Calculated properties

Calculations on BiSb₃Te₆ in R-3m with hybrid DFT (HSE06) yield a calculated direct gap Eg^dir of 0.52 eV and a calculated SOC-corrected band gap of 0.10 eV. In the lab, BiSb3Te6 (alloy, R-3m) shows a band gap of 0.17 eV (FTIR absorption edge).
With hybrid DFT (HSE06), we obtain for AlCd₂AgSe₄ in I-42m a calculated direct gap Eg^dir of 1.85 eV.
Calculations on ZnCu₂GeSe₂S₂ in C2 with hybrid DFT (HSE06) yield a calculated direct gap Eg^dir of 1.22 eV and a calculated SOC-corrected band gap of 1.19 eV. In the lab, ZnCu2GeSe2S2 (alloy, I-4) shows a band gap of 1.69 eV (film, external quantum efficiency edge).
Calculations on CrN₂ in P6₃/mmc with hybrid DFT (HSE06) yield a calculated direct gap Eg^dir of 0.72 eV.
With hybrid DFT (HSE06), we obtain for ZnBa₂S₃ in Pnma a calculated direct gap Eg^dir of 2.94 eV and a calculated SOC-corrected band gap of 2.91 eV. Measurements on it find a band gap of 3.18 eV (powder, optical absorption spectrum).
With DFT (r2SCAN), we obtain for Mn₂BaO₃ in Immm a calculated direct gap Eg^dir of 1.68 eV and a calculated SOC-corrected band gap of 1.43 eV.
With HSE06+D3, we obtain for Ga₂S₃ in R-3m a calculated direct gap Eg^dir of 1.41 eV, a calculated SOC-corrected band gap of 0.85 eV, a crystallographic density Dx of 4.33 g cm⁻³ and an energy above the convex hull of competing phases of 124 meV per atom. Experiment gives Ga2S3 (Cc) a band gap of 2.8 eV. Experiment gives Ga2S3 (monoclinic, Cc) a band gap of 3.05 eV (single crystal, 300 K, thermoreflectance). Experiment gives Ga2S3 (α) a density of 3.65 g/cm³.
Calculations on Zn₃Cs₂S₄ in Ibam with hybrid DFT (HSE06) yield a calculated direct gap Eg^dir of 3.98 eV.
With hybrid DFT (HSE06), we obtain for GaCd₂AgSe₄ in I-42m a calculated direct gap Eg^dir of 1.44 eV. In the lab, GaCd2AgSe4 (Pmn21) shows a band gap of 1.7 eV (293 K, optical absorption edge).
With hybrid DFT (HSE06), we obtain for ZrSrGe₂O₇ in P2₁/c a calculated direct gap Eg^dir of 5.76 eV.
With hybrid DFT (HSE06), we obtain for LiBSe₂ in I-42d a calculated direct gap Eg^dir of 2.83 eV and a calculated SOC-corrected band gap of 2.79 eV.
With hybrid DFT (HSE06), we obtain for TbBiSe3 in R3m (remark: 4f levels left out) a calculated direct gap Eg^dir of 1.63 eV.
Calculations on Mg₂SrN₂ in P-3m1 with hybrid DFT (HSE06) yield a calculated direct gap Eg^dir of 2.97 eV and a calculated SOC-corrected band gap of 2.96 eV.
With hybrid DFT (HSE06), we obtain for HfK₄S₄ in P4₂/nmc a calculated direct gap Eg^dir of 4.27 eV.
With hybrid DFT (HSE06), we obtain for Al₂Ca₂O₅ in Ima2 a calculated direct gap Eg^dir of 5.32 eV.
With hybrid DFT (HSE06), we obtain for orthorhombic AlAgO₂ a calculated direct gap Eg^dir of 2.64 eV and a calculated SOC-corrected band gap of 2.35 eV. In experiments on it, the band gap is 2.83 eV.
Calculations on In₂SiTe₄ in I-4 with hybrid DFT (HSE06) yield a calculated direct gap Eg^dir of 1.26 eV.
With hybrid DFT (HSE06), we obtain for wurtzite-derived Mg₂SbN₃ a calculated direct gap Eg^dir of 2.70 eV and a calculated SOC-corrected band gap of 2.70 eV.
With hybrid DFT (HSE06), we obtain for cubic perovskite ZrBaO₃ a calculated direct gap Eg^dir of 4.98 eV and a calculated SOC-corrected band gap of 4.68 eV. As measured, it has a smallest direct gap of 5.3 eV (cubic perovskite, Gamma-Gamma) and a band gap of 5.0 eV (perovskite, powder, optical spectroscopy).
With hybrid DFT (HSE06), we obtain for Ge₄Se₃S in Pmn2₁ a calculated direct gap Eg^dir of 1.08 eV, a crystallographic density Dx of 5.09 g cm⁻³ and an energy above the convex hull of competing phases of 102 meV per atom.
Calculations on Mg₂BaSb₂ in P-3m1 with hybrid DFT (HSE06) yield a calculated direct gap Eg^dir of 2.15 eV.
Calculations on V₂CaO₆ in C2/m with hybrid DFT (HSE06) yield a calculated direct gap Eg^dir of 4.22 eV.
Calculations on NaOCN in R3m with hybrid DFT (HSE06) yield a calculated direct gap Eg^dir of 6.14 eV.
With hybrid DFT (HSE06), we obtain for GaBeCuTe₃ in Cm a calculated direct gap Eg^dir of 1.54 eV and a calculated SOC-corrected band gap of 0.99 eV.